Simulation summary

monoclinic Ge4TaV (C2/m)
functional: PET-MAD-S 1.6 (machine-learned potential)
lowest optical phonon at the zone centre (negative if imaginary): 122.5 cm⁻¹

Nb6C2ON3 (Cm)
functional: r²SCAN
mean distance from N to its 5 nearest neighbours: 2.153 Å
mean distance from O to its 5 nearest neighbours: 2.186 Å

Ga3SbNAs3 (Pmm2)
functional: r²SCAN
density: 5.512 g/cm³
mean distance to the nearest neighbour: 2.344 Å
lattice constant a: 3.835 Å
lattice constant b: 3.837 Å
lattice constant c: 11.66 Å
mean distance from the Sb site to its 4 nearest neighbours: 2.759 Å

cubic CaF6NaRb2 (Fm-3m), at 9 GPa
functional: LDA
remark: doubtful: a missing or small moment may come from starting with too little spin, or none
density of states within about 0.2 eV of the Fermi level: 1.746 states/eV per atom

rhombohedral Cu (R-3m)
functional: PET-OMAD-S (machine-learned potential)
bulk modulus: 152 GPa
expt.: Cu (fcc, Fm-3m): bulk modulus 133 GPa

rhombohedral Cd2Hg2S5Zn (R3m)
functional: PBEsol
shear modulus (Hill average): 18.43 GPa
Young's modulus (Hill average): 50.36 GPa
elastic constant C11: 90.27 GPa
elastic constant C12: 48.53 GPa
elastic constant C13: 45.83 GPa

orthorhombic I4NaRb3 (Cmmm)
functional: PBEsol
volume: 44.6 Å³ per atom

rhombohedral FGaS (R3m)
functional: rVV10
remark: without LO-TO splitting
top optical phonon: 594 cm⁻¹

orthorhombic Pd4Pt (Fmmm)
functional: HSE06
calculated band gap: 0.00 eV

B11 AgTi (P4/nmm)
functional: LDA
energy of formation: -0.09 eV per atom
expt.: formation enthalpy -3.199 kJ/mol (powder, direct synthesis calorimetry)

orthorhombic AgRu2W (Ama2)
functional: PBEsol
density of states within about 0.2 eV of the Fermi level: 0.778 states/eV per atom
shear modulus (Hill average): 123.1 GPa
Young's modulus (Hill average): 321.5 GPa
Poisson's ratio (Hill average): 0.306
longitudinal speed of sound in a polycrystal: 5.577 km/s
transverse speed of sound in a polycrystal: 2.947 km/s

Sr2NbO4 (I4/mmm)
functional: vdW-DF-cx
density of states within about 0.2 eV of the Fermi level: 0.422 states/eV per atom